Calculations on Nb2PdTe6 (C2/m, no. 12) with r²SCAN+rVV10 yield a volume per atom of 27 Å3/atom.
Calculations on MgZn7Se8 (F-43m, no. 216) with DFT-r2SCAN yield a volume per atom of 23 Å3/atom.
With r²SCAN+rVV10, we obtain for Zr3Si (P42/n) a volume per atom of 21 Å3/atom.
Calculations on ZnInAsTe (R3m, no. 160) with r²SCAN+rVV10 yield a volume per atom of 28 Å3/atom.
Calculations on Ba3YB9O18 (P63/m, no. 176) with DFT-r2SCAN yield a volume per atom of 12 Å3/atom. In experiments on it, the volume is 12.20 Å³/atom (293 K, diffraction).
With DFT-r2SCAN, we obtain for CuNiSe2 (P3m1, no. 156) a volume per atom of 18 Å3/atom.
With r²SCAN+rVV10, we obtain for Y2CSe (P63/mmc) a volume per atom of 20 Å3/atom.
With DFT-r2SCAN, we obtain for NdPdGa3 (I-4m2, no. 119) a volume per atom of 19 Å3/atom.